First-principles data

compound  space group  case  method  volume [Å3/atom]  experimental value
Ga2Se2Te  I41md  -  r2SCAN-L  29.0  volume = 28.26 Å³/atom (diffraction)
Ga4SiO4  I-4  -  SCAN+rVV10  15.4  -
CoPt3Si8  Cmmm  -  SOGGA  14.8  -
Sn3Ge8Pb  P3m1  -1.5% biaxial strain in the (11-20) plane  rVV10  29.0  -